## orthorhombic Cr3SiO8 (#47), [001] axis strained uniaxially by +1.6%
DFT-PBE results
net magnetization: 0.50 Bohr magnetons per atom

## orthorhombic LaLuAl2O6 (#44)
DFT-PBE results
average electron effective mass: 0.78 mₑ

## tetragonal SrPd2As2 (#139)
RPBE results
average DOS within approximately ±0.2 eV of the Fermi level: 0.424 states/eV per atom

## purple plague (AuAl2), [111] axis strained uniaxially by +1%
EAM (force field) results
lowest optical-branch frequency at the BZ center (negative for an imaginary mode): 167.5 cm^-1

## monoclinic ordered Ge0.125Si0.875C (#8)
GFN1-xTB (tight binding) results
average electron effective mass: 0.54 mₑ

## cubic Co2RuSi (#225), constrained to the Co2FeSi lattice
PBE+D2 results
calculated electronic band gap: 0.00 eV

## tetragonal YNbO4 (#115)
GW (G0W0@PBE) results
calculated electronic band gap: 2.78 eV
expt.: YNbO4 (C2/c): band gap = 4.1 eV

## rhombohedral ordered Hf0.5Zr0.5C (#166), constrained to the HfTiC2 lattice
optB88-vdW results
calculated electronic band gap: 0.00 eV

## monoclinic Li4NbAu3O8 (#12)
SevenNet-l3i5 (machine-learned potential) results
lowest optical-branch frequency at the BZ center (negative for an imaginary mode): -134.5 cm^-1

## monoclinic ordered In0.5Ga0.5P (#8)
DFT-PBE results
calculated electronic band gap: 0.69 eV
expt.: In0.5Ga0.5P (alloy, F-43m): band gap = 1.9 eV (295 K)

## orthorhombic WMoNi5Ir (#38), constrained to the WMoRu5Ir lattice
DFT-r2SCAN results
average DOS within approximately ±0.2 eV of the Fermi level: 0.966 states/eV per atom

## marcasite-type RuAs2 (#58)
DFT-PBEsol results
atomic volume: 16.6 Å³ per atom
expt.: volume = 16.61 Å³/atom (diffraction)

## hexagonal BiSb (#194)
PBE+D3(BJ) results
E_f: 0.08 eV atom⁻¹

## Zr3Mn8Si (P3m1), -2.4% uniaxial strain along [0001]
DFT-PBEsol results
atomic volume: 13.0 Å³ per atom

## BaSrHf2O6 (Amm2)
MACE-MPA-0 (machine-learned potential) results
lowest optical-branch frequency at the BZ center (negative for an imaginary mode): 54.37 cm^-1

## orthorhombic Sr2ZrSnO6 (#38)
PBEsol0 results
calculated direct gap Eg,dir: 5.438 eV